DFT results

- SrCaHf2O6 in P4/mmm: DFT-PBEsol theoretical smallest direct gap 3.737 eV
- Na2TaNbO6 in Amm2, under uniaxial strain of +0.8% in the [010] direction: HSE06@PBE theoretical smallest direct gap 4.422 eV
- MgZn5O6 in P3m1, -2% isotropic strain within the (0001) plane: DFT-PBEsol theoretical smallest direct gap 0.906 eV
- GeSi4C5 in I-4m2, +2.4% biaxial (001) strain at constant perpendicular cell length: DFT (LDA) theoretical smallest direct gap 1.446 eV
- ferroelectric orthorhombic hafnium oxide, +2.4% isotropic strain within the (010) plane: HSE06@PBE theoretical smallest direct gap 6.421 eV; vs measured: unstrained HfO2 (monoclinic, P21/c): smallest direct gap 5.61 eV (powder, 300 K, diffuse reflectance)
- ZnSO4 (zinc sulfate) in F-43m, at a pressure of 1.5 GPa: HSE06@PBE theoretical smallest direct gap 6.665 eV
- HfZrO4 (HZO) in P-4m2, +1.5% biaxial (001) strain at constant perpendicular cell length: SCAN theoretical smallest direct gap 4.642 eV
- GaAlS3 in Cm: HSE06@PBE theoretical smallest direct gap 2.351 eV
- CdSb in Pbca, -3% biaxial strain in the (010) plane, other dimensions held: DFT-PBE (remark: doubtful: the gap is so narrow that the bands may be crossed or inverted) theoretical smallest direct gap 0.234 eV
- AsGa3N4 in P3m1: DFT-PBE theoretical smallest direct gap 0.737 eV
- MoSTe in R3m: HSE06@PBE theoretical smallest direct gap 2.026 eV
- SrAl2TiO6 in Imm2: DFT-PBE theoretical smallest direct gap 2.120 eV